DFT results

formula  space group  system  theory  remark  ΔHf [eV per atom]  lab value
rock salt hafnium mononitride  -  -  DFT-PBEsol  doubtful: it includes the strain energy of another functional's geometry  -1.89  formation enthalpy = -88.24 kcal/mol (cubic)
Ti3F6Br5Cl  C2  -  PBE+D3(BJ)  -  -2.35  -
AuCuSn2  P3m1  -  DFT-PBEsol  -  -0.16  -
ordered Hf0.5Ti0.5N  Pmmn  -  DFT (LDA)  doubtful: it includes the strain energy of another functional's geometry  -2.39  -
Sn4PbGe3Se8  -  atomically thin sheet  DFT-PBE  -  -0.32  -
Ba4ZrSnTi2O12  Pmm2  -  SevenNet-0 (machine-learned potential)  -  -2.96  -
rutile-type ZrO2  P42/mnm  -  DFT (r2SCAN)  -  -3.74  ZrO2 (monoclinic, P21/c): formation enthalpy = -1100 kJ/mol (298 K)
B2 NiAl  Pm-3m  -  DFT-PBE  doubtful: it includes the strain energy of another functional's geometry  -0.66  formation enthalpy = -121 kJ/mol
CuInSTe  R3m  -  vdW-DF-cx  doubtful: it includes the strain energy of another functional's geometry  -0.28  -
ordered CdS0.8Se0.2  Imm2  -  DFT-PBEsol  -  -0.62  -
Tl3Al2GaSe5Te  Cm  -  r2SCAN+D4  -  -0.53  -
ordered Hg0.6Cd0.4Se0.2Te0.8  Cm  -  DFT (r2SCAN)  -  -0.36  -
CuPt-type In0.5Ga0.5P  -  -  DFT-PBEsol  -  -0.27  -
ordered Sn0.4Ge0.6  Cm  -  PBE+D3(BJ)  doubtful: it includes the strain energy of another functional's geometry  0.03  -
tetragonal stannous oxide  -  atomically thin sheet, 1 layer  vdW-DF-cx  doubtful: it includes the strain energy of another functional's geometry  -1.35  -
Ag2SnTe3  Imm2  -  DFT (LDA)  doubtful: it includes the strain energy of another functional's geometry  -0.06  -
Mg3Zn3SSe5  Cm  -  PBEsol+D3(BJ)  doubtful: it includes the strain energy of another functional's geometry  -0.88  -
In6PAs5  Pm  -  PET-MAD-S 1.6 (machine-learned potential)  -  -0.38  -
PbCd5Se5Te  Cm  -  PET-OMat-S+D3(BJ) (machine-learned potential)  -  -0.46  -
1T-platinum diselenide  -  -  DFT (LDA)  doubtful: it includes the strain energy of another functional's geometry  -0.42  -
3R-MoSe2  R3m  -  PBE+D3(BJ)  -  -0.68  MoSe2 (P63/mmc): formation enthalpy = -234.2 kJ/mol (powder, 298.15 K, fluorine-combustion calorimetry)
NbW3Te3SSe4  -  atomically thin sheet  SevenNet-l3i5 (machine-learned potential)  -  -0.48  -
YScGeSiO7  P1  -  optB86b-vdW  doubtful: it includes the strain energy of another functional's geometry  -3.07  -
tungsten molybdenum oxide (W2MoO9)  P-3m1  -  DFT-PBE  -  -2.03  -